At the GGA-PBEsol level, a rutile TiO2 supercell (16 formula units) with 1 B substituting for Ti and 1 F for O (most stable of the configurations tested, unstressed P1 structure, axes as in ideal rutile with a ≤ b) (remark: not checked against measurements; the rutile cell can't hold a distortion that may lower it; the cell is polar, so this may be a frozen ferroelectric's response; undoped rutile TiO2 comes out much too soft; includes local shifts around the defects) shows an ionic polarization P_ion (nominal charges) of 16.0 μC cm⁻².

According to binary-encounter-Bethe (BEB) theory on Hartree-Fock orbitals with an ωB97M-V threshold, gaseous TaOCl3 (name: trichlorooxotantalum) (remark: not checked against measurements) has a total ionization cross section at an incident electron energy of 12 eV of 0.00418 Å² and a total ionization cross section at an incident electron energy of 15 eV of 0.818 Å².

At the r2SCAN+rVV10 on rev-vdW-DF2 geometries level, an ordered monolayer of the sulfonic acid C18H38O3S (R-SO3H → RSO3* + H*, R = octadecyl, H* on a surface anion) on uncoated rutile-phase TiO2(110) (remark: not checked against measurements; sensitive to the slab's thickness; a small difference, which magnifies errors) shows an energy change per molecule added on taking the packing density from 2.61 to 3.49 per nm² (negative if energy is released) of -2.5 eV.

According to HISS, Sn on Y's site in cubic Y2O3 (Ia-3) (on the Y site with 6 O neighbours at a mean 2.28 Å, net spin 0 μB at charge +1 and 1 μB at charge 0) (remark: one charge is never the lowest (negative U); from an extrapolated curve; such values missed their lab check) has a Franck–Condon energy E_FC in final charge state 0, from the ground-state geometry of initial charge state +1 of 1.12 eV and a HR factor, q = 0, starting at the q = +1 geometry of 22.

At the HSE06 level, interstitial H near the Si2N2O/Si(001) interface (0.5 Å from interface 1 into the Si, q = +1: bonded to 1 Si, q = -1: bonded to 1 Si) (remark: one site in one model) shows a total spin magnetization in charge state -1 of 0.00 μB, a shortest bond length of the H atom, to Si, charge state -1 of 1.493 Å and a partial charge of the hydrogen atom from intrinsic atomic orbitals, charge state -1 of -0.12 e.

According to r2SCAN+rVV10, the ligand transfer F* + CH3COOH → CH3COO* + HF, which hands CH3COO to a top Li atom (originally bonded to 5 F) on LiF (100) surface (1.18 nm² supercell) (remark: not checked against measurements) has a ΔE_ads before reaction (negative if bound) of -0.67 eV.

According to BEEF-vdW on rev-vdW-DF2 geometries, an ordered monolayer of the thiol C12H26S (R-SH → RS* + ½ H2, R = dodecyl) on Nb(110) (clean surface) (4.34 molecules per square nanometre, with 1 in the computational cell) (remark: this kind of calculation missed its lab check; such changes were mostly too negative) has a work function shift relative to the uncoated surface of -2.01 eV.

According to transition-state theory on r2SCAN+rVV10, the reaction Si-O + NH3 → Si-NH2 + H-O of one molecule with one Si-O bond in amorphous Hf2Si2O5N2 (at one 1.6 Å bond picked as typical, with the attacked Si bonded to 2 O and 2 N, and the leaving O to 1 Si and 2 Hf at angles of 94° and 154° to the bond) (remark: not checked against measurements; a learned potential made the glass; other bonds change too; may be several orders of magnitude too high; the search is unsure in glasses with a metal; the highest of 3 saddles; rough, as the saddle's unstable mode wasn't resolved; a higher saddle may lie on the way; no tunnelling or back reaction) has a log10 of the rate in s⁻¹, normalized per bond, at the equilibrium gas loading for 1 bar and 25 °C of -37.1.

At the r²SCAN level, titanium disilicide (P6222, hexagonal) (in the C40 form) shows a unit cell dimension a of 4.706 Å and a c-axis lattice parameter of 6.559 Å. In experiments on TiSi2 (P6422), a = 4.69, c = 6.49 Å (film, Bragg-Brentano X-ray diffraction).

At the harmonic transition-state theory on optB88-vdW//rev-vdW-DF2 level, HCOOH* → HCOO* + H* on Ru(10-15) precovered with 8.9 O/nm² (supercell area of 1.35 nm²) (remark: the same calculation in rev-vdW-DF2 missed its lab check on clean surfaces' barriers; the layer rearranges into a higher form than its reference, and a lower one may exist; the search may have missed a lower arrangement of the layer; any barrier to entering the layer is left out) shows a log10(reaction probability per collision from the gas) at 300 °C, site blocking by the layer ignored of -1.6.

According to r2SCAN ΔSCF, Al on Hf's site next to Ti on Hf's site in monoclinic HfO2 (P21/c) (charge -1, atom: Ti with 7 O at 1.89 to 2.32 Å, part of the defect) (remark: such values missed their lab check, which had only other elements) has a ΔE_B(Ti 2p) relative to Ti_Hf (q = 0) of -0.29 eV, an initial-state Ti 2p binding-energy shift with respect to the Ti_Hf defect with charge 0 of -0.33 eV and a final-state contribution to the Ti 2p core-level shift relative to Ti on the Hf site in charge state 0 of 0.04 eV.

According to r2SCAN+rVV10, defective monoclinic Hf0.5Zr0.5O2 (P21/c) containing non-charge-compensated O vacancies, 3.12% of O sites (coherent with the (001) plane of the polar phase at -2% biaxial strain, in its own most stable orientation, one SQS supercell (Hf16Zr16O62)) has a mean Born charge of hafnium of 5.28 e, a mean Born charge of zirconium of 5.01 e and a mean Born charge of oxygen of -2.66 e.

At the ωB97M-V/SMD//B3LYP-D4 level, the second transition state in the aqueous cleavage of the Ge-O bond of Ge(OH)-OGeOH (a cluster model of GeO) by H2O2 (keeping its O-O bond) (3 further explicit waters, etchant at 1 mol/L, associative path; at this point: 3 H transfers) shows a Wiberg bond order between the central Ge and the leaving O of 0.61, an IAO-derived charge of the germanium center of 0.79 e and a q_IAO(leaving O) of -0.88 e.

At the r2SCAN+rVV10 level, wurtzite GaN co-doped with Ca (16.7% of cation sites) and Hf (16.7% of cation sites) ((0001) thin film, 0% epitaxial strain, one Ga32Ca8Hf8N48 SQS supercell, lowest unconstrained path found for ferroelectric switching of 48 f.u.) shows a transition-state cell volume normalized per cation site of 25.90 Å³, a lattice parameter ratio c/a of the transition-state structure of 1.594 and a theoretical energy gap (at the transition state) of 1.66 eV.

At the HSE06 on r2SCAN geometries level, a Ga atom (bonded to 5 O; 2.19 Å from the defect) at an O vacancy holding one H (charge -1; as H on metal; the missing O was bonded to 3 Ga; nearest metals Ga at 1.7 Å, Ga at 1.8 Å, Ga at 2.2 Å, In at 3.2 Å and Ga at 3.4 Å) in amorphous In-Ga oxide (In:Ga = 1:5) (remark: such values missed their lab check; a learned potential made the glass; metals trap two of the electrons, and in HSE06 such forms are almost never as stable as charge +1; the sign means little, as η is near 1) shows a ⁷¹Ga quadrupolar coupling constant C_Q of -10.6 MHz.

At the HISS level, O vacancy near the amorphous La2O3/amorphous SiO2 interface (depth 4.9 Å in a-La2O3 from interface 1, site with 4 La bonds, Fermi level at the a-La2O3 valence-band maximum, referenced to O2 molecules) (remark: one site in one model; includes a wider rearrangement of the stack; the carrier is trapped on other atoms nearby; not converged with the cell's size; not checked against measurements) shows a formation energy, charge state -1 of 10.53 eV.

At the LAK on r2SCAN geometries level, an O atom (bonded to 1 Ga and 3 Zn; 3.88 Å from the defect) at interstitial H (charge -1; as a hydroxyl; nearest metals Zn at 2.3 Å, Zn at 2.4 Å, Zn at 2.5 Å, Ga at 2.5 Å and Zn at 2.7 Å) in amorphous gallium-zinc oxide (1:5 Ga:Zn) (remark: such values missed their lab check; a learned potential made the glass; metals trap two of the electrons, and in HSE06 such forms are almost never as stable as charge +1; includes a lasting rearrangement of the glass) shows an electric quadrupole coupling constant C_Q of the O-17 nucleus of -1.49 MHz.

At the ωB97M-V/SMD//B3LYP-D4 level, the aqueous Si(OH)2F-OSi(OH)3 + H3PO4 reaction (Si–O cleavage, SiO2 cluster model) (1 extra explicit H2O, 1 M etchant, associative mechanism) (remark: this method missed its lab check) shows an electronic energy of the post-reaction complex with respect to the separated reactants of -50.9 kJ mol⁻¹.

At the r2SCAN on HSE06 geometries level, a defect pair of a missing O atom and a Sc atom occupying a Mg lattice site (VO–ScMg) in B1 magnesium oxide (charge 0, spin 1/2, about C2v symmetry, nucleus: Mg with 5 O at 2.10 to 2.12 Å, 4.08 Å from the atom with the most spin) shows a C_Q(²⁵Mg) of 0.77 MHz and a spin-up minus spin-down electron count in the atom's Voronoi cell of -0.027 electrons.

At the r2SCAN+rVV10 level, the etch step CCl4(g) → CCl3 (on 2 Ga) + Cl (on 1 Ga), where the CCl3 is held only through its Cl, with no bond from its C to the surface (CCl4 breaking its C-Cl bond) on bare GaN(10-10) (0.99 nm² cell) (remark: a far lower form of the product probably exists; the path was followed in a higher electronic state; charges from the smooth valence density) shows a Bader charge summed over all atoms from the incoming gas in the adsorbed-product configuration of -0.57 e.

According to HSE06-D3(BJ) on r2SCAN+rVV10 geometries, a bilayer of α-In2Se3-type Al2Te3 (fourfold side down) on α-In2Se3-type Al2Te3 (fourfold side up) midway between AcBbA BcCaB and AcBbA CaAbC stacking (stacking written from the bottom layer up, anion sites capitalized) (remark: not checked against measurements; sensitive to the layer spacing, which this method didn't relax) has an energy referenced to the AcBbA BcCaB stacking sequence of 31.39 meV per unit cell.

According to LDA, polar o-HfO2 with 12.5% of the cations replaced by Ho and 3.12% of the O sites left vacant as compensation (no applied stress, one SQS realization with cell contents Hf28Ho4O62) has a mean static relative permittivity at constant strain of 22.6, a static dielectric constant along the long a axis at fixed strain of 19.7, a b-axis static k value at fixed strain of 23.0 and a clamped static relative permittivity along the polar axis c of 25.2.

At the r²SCAN level, an O atom (bonded to 3 In and 1 Zn; 2.71 Å from the defect) at an O vacancy holding two H (charge +2; as one H on metal and a hydroxyl; the missing O was bonded to 1 In and 3 Zn; nearest metals Zn at 1.7 Å, In at 1.9 Å, Zn at 2.2 Å, Zn at 2.7 Å and In at 3.3 Å) in amorphous indium-zinc oxide (1:2 In:Zn) (remark: not checked against measurements; a learned potential made the glass; without the cell's charged background, about 0.2 eV higher per unit of positive charge; with the core hole its sign may differ) shows an O 1s binding energy shift in the initial-state approximation, relative to the O mean in the pristine film of 0.30 eV and an initial-state chemical shift of the O 1s XPS binding energy from the same atom's defect-free value of 0.08 eV.

According to G0W0@ωB97X-D3(BJ)//ωB97X-D3(BJ), gaseous PbO (name: lead monoxide) (remark: not checked against measurements) has an electron binding energy of occupied level 2, numbered downward from the highest with degenerate levels taken together of 15.4 eV and an electron binding energy of occupied level 3, numbered downward from the highest with degenerate levels taken together of 25.7 eV.

According to PBEsol ΔSCF on r2SCAN+rVV10 geometries, a surface Ta atom (bonded to H and 3 N; level with the adsorbate-free surface's top heavy atom) beside reacted MeOH (split into CH3O (on Ta) and H (on Ta)) on bare θ-TaN(0001), ending in Ta (coverage 1.12 per nm²) (remark: its lab check passed, but had no case like this; the surface is metastable, as it has a lower form; other products may be lower) has a tantalum 4f7/2 core-electron binding energy shift (ΔCEBE) from the same level in the substrate of -0.78 eV.

According to ωB97M-V//ωB97X-D3(BJ), gaseous HfCl2(NH3)⁻ (in loosely held pieces, anion of: amminedichlorohafnium) has a spin degeneracy of the electronic ground state of 2.

According to r2SCAN-D4//ωB97X-D3(BJ), the reactant complex of the gas-phase oxidative addition Ru(CO)3 + HF → RuHF(CO)3 (singlet) (remark: not checked against measurements) has an enthalpy at 298 K with respect to the infinitely separated reactants of -57.2 kJ mol⁻¹.

According to ωB97M-V/SMD//B3LYP-D4, the Si-N bond-breaking reaction in wet etching of silicon nitride by aqueous F⁻ (cluster model Si(OH)3-NHSi(NH2)3) (associative pathway, 3 additional explicit waters, etchant concentration 1 mol/L) (remark: this method missed its lab check) has an electronic energy of the post-reaction complex with respect to the separated reactants of -72.0 kJ mol⁻¹.

At the r²SCAN level, a defect pair of H in an interstitial position and a C atom occupying a N lattice site (H_i–C_N) in β-silicon nitride (P63/m, hexagonal) (N site surrounded by 3 Si atoms averaging 1.73 Å away, m_tot(q = +2) = 0 μB, m_tot(q = +1) = 1 μB, q = +1 not in its ground-state configuration) (remark: one charge is never the lowest (negative U); the pair isn't bound at some charges; one charge would lose its carrier to a band) shows a mass-weighted lattice relaxation ΔQ between the +2 and +1 charge states of 3.24 amu^½ Å and a max. atomic displacement, +2/+1 of 0.59 Å.

At the HSE06 level, a defect pair of a missing O atom and a Zr atom occupying a La lattice site (VO–ZrLa) in A-type lanthanum oxide (most stable configuration of each charge state) (remark: the supercell may bias an open shell's anisotropy; not checked against measurements) shows a thermodynamic transition level ε(+3/+2) relative to the valence band maximum at a hydrostatic volumetric strain of -1.5% of 3.936 eV, a thermodynamic transition level ε(+3/+2) relative to the valence band maximum at a hydrostatic volumetric strain of +1.5% of 4.053 eV, a defect level E(+3/+2) − E_v, (001) biaxial strain of -2% of 3.824 eV, a (+3/+2) charge transition level above the VBM at -1% strain under uniaxial stress along [100], most favorable defect orientation of 3.954 eV and a (+3/+2) charge transition level above the VBM at +1% strain under uniaxial stress along [100], most favorable defect orientation of 3.993 eV.

At the r²SCAN level, an O atom (bonded to 1 In, 1 Ga and 2 Zn; 3.01 Å from the defect) at interstitial H (charge -1; as a hydroxyl; nearest metals Zn at 2.4 Å, Zn at 2.5 Å, Zn at 2.6 Å, Zn at 2.7 Å and In at 2.8 Å) in amorphous oxide with a metal composition of In:Ga:Zn = 1:1:2 (remark: such values missed their lab check; a learned potential made the glass; it may ionize in a larger cell; metals trap two of the electrons, and in HSE06 such forms are almost never as stable as charge +1; the sign means little, as η is near 1) shows an electric quadrupole coupling constant C_Q of the O-17 nucleus of -2.12 MHz and an electric-field-gradient (EFG) asymmetry η of 0.92.

According to LDA, polar orthorhombic (Pca2_1) Hf0.5Zr0.5O2, Gd on 6.25% of cation sites, Ge on 3.12% of cation sites, compensating O vacancies on 1.56% of O sites (at zero stress, single quasirandom Zr15Hf14Gd2GeO63 supercell without domain walls, tensor axes: 1 long axis, 3 along P (P = 0 in fluorite)) (remark: not checked against measurements) has a stiffness tensor element c11 of 357 GPa, a stiffness tensor element c22 of 397 GPa, a stiffness tensor element c33 of 389 GPa, a stiffness tensor element c23 of 138 GPa, a stiffness tensor element c13 of 124 GPa and a stiffness tensor element c12 of 155 GPa.